β-Na2S2: theory against experiment

Density
- calculated, r²SCAN+rVV10: 2.12 g/cm³
- calculated, PBE: 2.022 g/cm³
- calculated, r2SCAN: 2.08 g/cm³
- calculated, PBEsol: 2.118 g/cm³
- calculated, HSE06: 2.05 g/cm³
- measured: 2.05 g/cm³ (β, Li2O2 type)

Lattice constant c
- calculated, LDA: 9.859 Å
- calculated, AM05: 10.23 Å
- calculated, PBEsol: 10.04 Å
- calculated, PBE0: 10.27 Å
- calculated, r2SCAN: 10.18 Å
- calculated, MS2: 10.2 Å
- calculated, HSE06: 10.27 Å
- calculated, B3LYP: 10.45 Å
- calculated, vdW-DF-cx: 10.18 Å
- calculated, r²SCAN+D4: 10.16 Å
- calculated, PBE+D3: 9.973 Å
- calculated, HSE06+D3: 9.883 Å
- calculated, HSEsol: 10.11 Å
- calculated, PBE: 10.28 Å
- measured: 10.228 Å (X-ray rotation and powder photographs)

Formation energy
- calculated, PBEsol: -0.842 eV/atom
- calculated, RPA, on the r²SCAN structure: -1.08 eV/atom
- calculated, PBE: -0.84 eV/atom
- calculated, HSE06: -0.924 eV/atom
- calculated, r²SCAN+D4: -1.008 eV/atom
- calculated, r2SCAN: -1.007 eV/atom
- calculated, r²SCANh: -1.022 eV/atom
- calculated, B3LYP: -1.02 eV/atom
- calculated, PBE0: -0.935 eV/atom
- calculated, SevenNet-l3i5 (machine-learned potential): -0.838 eV/atom
- calculated, LAK: -1.079 eV/atom
- calculated, SevenNet-0 (machine-learned potential): -0.832 eV/atom
- calculated, LDA: -0.934 eV/atom
- calculated, OFR2: -0.903 eV/atom
- measured: -398 kJ/mol, or -1.03 eV/atom (formation enthalpy, powder, 298.15 K, experimental value quoted from the National Bureau of Standards tables)

Lattice constant a
- calculated, r²SCAN-L: 4.43 Å
- calculated, HSE06: 4.481 Å
- calculated, rev-vdW-DF2: 4.462 Å
- calculated, LDA: 4.367 Å
- calculated, PBEsol: 4.456 Å
- calculated, PBE: 4.512 Å
- calculated, BLYP: 4.557 Å
- calculated, r2SCAN: 4.443 Å
- calculated, OFR2: 4.421 Å
- calculated, r²SCAN+D3: 4.415 Å
- calculated, r²SCAN+D4: 4.439 Å
- calculated, revTPSS: 4.494 Å
- calculated, PBE0: 4.477 Å
- calculated, r²SCANh: 4.454 Å
- measured: 4.494 Å (β, Li2O2 type, X-ray diffraction)

Highest zone-center phonon (calculated without LO-TO splitting)
- calculated, PBE: 432.6 cm⁻¹
- calculated, r2SCAN: 450 cm⁻¹
- calculated, PBEsol: 442.2 cm⁻¹
- measured: 450 cm⁻¹ (powder, Raman)